According to PBE, BaSrHfTiO6 (F-43m) has a volume of 13.6 Å^3/atom.
At the PBE level, Cd3S2Se (Cm) shows a harmonic mean of the directional hole effective masses of 0.271 mₑ.
At the rev-vdW-DF2 level, W2Mo2Se5Te3 (P3m1) shows a volume of 22.3 Å^3/atom.
At the SevenNet-l3i5+D3(BJ) (machine-learned potential) level, In2AlAsSb2 (P3m1) (at 4 GPa) shows a lowest optical-branch frequency at the BZ center (negative for an imaginary mode) of 16.51 cm-1.
At the LDA level, CsKNO8Cl (I-4m2) (remark: doubtful: the average over energy may be far from the value at the Fermi level itself, and can even change the other way) shows an average DOS within approximately ±0.4 eV of the Fermi level of 0.616 states/eV per atom.
According to LDA, MnCoNi6 (C2/m) (+1% equibiaxial strain in (001)) has a magnetization M of 1.03 μ_B/atom.
At the LDA level, B2 TiOs (Pm-3m) shows a volume of 14.0 Å^3/atom. As measured, it has a volume of 14.61 Å³/atom (diffraction).
According to PBEsol, Pb2SeTe (P4/mmm) (P2/m configuration, 67% heteroatomic pairs) has a total energy with respect to the R-3m-ordered phase of 27.47 meV/atom.
According to r2SCAN, a nanosheet of Hf2TiSe6 (+1% uniaxial strain along the shortest lattice vector) has an electron affinity (EA) of 5.33 eV.
At the PBE level, FePt2Ni (P-6m2) shows an average DOS within approximately ±0.2 eV of the Fermi level of 1.058 states/eV per atom, a mean Fermi velocity ⟨v_F⟩ of 3.051 10⁵ m/s, a spin polarization around the Fermi energy of -61.71 % and a largest on-site spin moment of 2.915 μB.
According to PBEsol, Ti3CrMo2N6 (P-6) (-1.5% equibiaxial strain in (0001)) has an out-of-plane strain normal to (0001) of 0.778 %.
At the LAK level, HfZrN2 (P4/mmm) (-2% [100] uniaxial strain) shows a volume of 12.0 Å^3/atom.
At the LDA level, Pd2GeAl (C222) (remark: doubtful: it includes the strain energy of another functional's geometry) shows a heat of formation of -0.44 eV atom⁻¹.
According to r2SCAN+rVV10, Sn2PbSi (R3m) has a heat of formation of 0.24 eV atom⁻¹.
According to r2SCAN, GaAl3N4 (P-43m) (at a pressure of 4 GPa) has a calculated smallest direct gap of 4.078 eV. Measurements on Al0.75Ga0.25N (alloy, wurtzite, P63mc) find a band gap of 5.25 eV (film, 300 K, deep-UV photoluminescence).
At the WC level, Ba2TiFeO6 (P4/mmm) shows a magnetization M of 0.35 μ_B/atom.